crystal  space group  case  functional  result  experimental value
Ba4Si23  Pm-3n  -  r2SCAN meta-GGA  net spin moment 0.0 Bohr magnetons per atom  -
TiW2O8  C2/c  -  r²SCAN+rVV10  volume per atom 12 Å^3/atom  -
MgGaTi(PO4)3  R3c  temperature: 300  HSE06 hybrid DFT  lattice thermal conductivity along the most conductive direction at 300 K from the Boltzmann transport equation with HSE06 3.82 W/m·K; directionally averaged lattice thermal conductivity κL of the isotopically pure crystal at 300 K from the HSE06 phonon BTE 3.66 W/m·K; τ_4ph⁻¹/τ_tot⁻¹ for heat-carrying phonons at T = 300 K (HSE06, Boltzmann equation) 10.8 %; MFP below which phonons contribute 50% of κ_lat at 300 K (HSE06, BTE) 39.4 nm; HSE06 lattice thermal conductivity in the a direction at 300 K from the phonon BTE 3.82 W/m·K; κ_lat along the b axis at 300 K from the phonon Boltzmann equation in HSE06 3.82 W/m·K  -
altaite (PbTe)  -  -  HSE06+D3  formation energy from the elements -0.4 eV atom⁻¹  formation enthalpy = -70.7 kJ/mol (298 K)
SrMg3Ga2  C2/m  -  vdW-DF-cx  formation energy from the elements -0.3 eV atom⁻¹  -
MgTeO4  P21/c  temperature: 900, bands: hse06, carriers: holes, doping: 19  strained cells' stresses (r²SCAN+rVV10)  longitudinal (P-wave) modulus fed into AMSET 282 GPa  -
KAuSn  C2/m  -  Ziman's formula (on r²SCAN's electron-phonon coupling, with PBEsol's spin-orbit correction)  r2SCAN phonon-limited temperature coefficient of resistivity α at 300 K with any correction for spin-orbit coupling 0.340 % per K  -
CaRh  Cmcm  -  r2SCAN meta-GGA  volume per atom 24 Å^3/atom  -
high-temperature clinoenstatite (MgSiO3)  C2/c  -  a fit to the RPA's screening (on r²SCAN's bands)  inverse screening length 1.43 Å⁻¹  -
PrNiIn4  Cmcm  -  r2SCAN meta-GGA  volume per atom 23 Å^3/atom  -
tsumoite (BiTe)  -  -  r²SCAN+rVV10  volume per atom 35 Å^3/atom  volume = 33.94 Å³/atom (diffraction)
LiThRh2  P4/mmm  -  r²SCAN, intrinsic part, bands filled at 300 K  collinear spin Hall conductivity from r2SCAN with spins parallel to the spin current 17 ħ/e S/cm; spin Hall conductivity σSH from the r2SCAN meta-GGA 206 ħ/e S/cm  -